Formula; Space group; System; Theory; Remark; Highest optical phonon frequency at Γ [cm-1]; experimental value
α-quartz silicon dioxide; P3₁21; (0001)-plane biaxial strain: -2%; BKS (force field); without LO-TO splitting; 1230; unstrained SiO2 (P3221): highest zone-centre phonon 1157 cm⁻¹ (1.5 K, infrared reflectivity fit)